DFT results

crystal & space group & system & theory & remark & result & observed \\
\hline
TaTiCrRu & P4mm & - & BEEF-vdW & - & heat of formation -0.3 eV atom⁻¹ & - \\
NiZnGe & P4/nmm & - & HSE06 & - & DOS within ~0.2 eV of EF 0.388 states/eV per atom & - \\
Ti2AlN & R3m & - & PBEsol & - & V/N 13 A^3/atom & - \\
Ca₄SeTe₃ & R3m & - & TASK & - & electron effective mass m* 1.81 m0 & - \\
SrNbNO₂ & P4mm & - & PET-OMAD-S (machine-learned potential) & - & VRH shear modulus G 59.08 GPa; E_Hill 149.1 GPa; elastic constant C11 288.7 GPa; elastic constant C12 99.88 GPa; elastic constant C13 87.77 GPa; elastic constant C33 76.53 GPa & - \\
Ta₂VCo₂Ru & C2/m & - & PBEsol & - & DOS within ~0.2 eV of EF 1.040 states/eV per atom; VRH shear modulus G 119.5 GPa; E_Hill 311.7 GPa; VRH Poisson's ratio 0.304; longitudinal sound velocity vl (polycrystalline) 5.722 km s⁻¹; transverse wave speed cT in a polycrystalline solid 3.035 km s⁻¹ & - \\
LaScRhSi2 & I-4m2 & - & r2SCAN-L & - & DOS within ~0.2 eV of EF 0.509 states/eV per atom & - \\
Li4IrCu & I422 & - & BEEF-vdW & - & heat of formation -0.1 eV atom⁻¹ & - \\
Cd2Hg2SSe3 & P3m1 & - & LDA & - & elastic constant C44 13.20 GPa; VRH Poisson's ratio 0.381; longitudinal sound velocity vl (polycrystalline) 3.387 km s⁻¹; transverse wave speed cT in a polycrystalline solid 1.484 km s⁻¹; θD^el 167.1 K & - \\
arsenic(III) fluoride & Pna2₁ & P = 3 GPa & r2SCAN+D3(BJ) & - & cell parameter a 6.447 Å; cell parameter along the b axis 4.836 Å; length of lattice vector c 6.915 Å; theoretical density 4.064 g/cm3; mean nearest-neighbour distance 1.752 Å; min. As–1NN distance 1.749 Å & - \\
IrIn₂ & I4/mcm & - & HSE06 & without LO-TO splitting & ω_max(Γ) 208 cm⁻¹ & - \\
SrNb₂Au₂ & I4/mmm & - & HISS & - & DOS within ~0.2 eV of EF 0.862 states/eV per atom & - \\
HfCuSi2 & P4/nmm & +1.2% biaxial strain in the (001) plane & HSE06 & - & calculated energy gap 0.0 eV & - \\
Y2AuCu & Amm2 & - & OFR2 & doubtful: it includes the strain energy of another functional's geometry & heat of formation -0.6 eV atom⁻¹ & - \\
Cu3Au-type VPt₃ & - & -3% [001] uniaxial strain & CHGNet 0.3.0 (machine-learned potential) & - & strain energy per atom 3.219 meV/atom; axial stress under uniaxial loading (tensile positive) -2.164 GPa & - \\
NaCdPO4 & I-4 & -3% biaxial strain in the (100) plane & r²SCAN & - & V/N 15 A^3/atom & unstrained NaCdPO4 (Pna21): volume 12.71 Å³/atom (diffraction) \\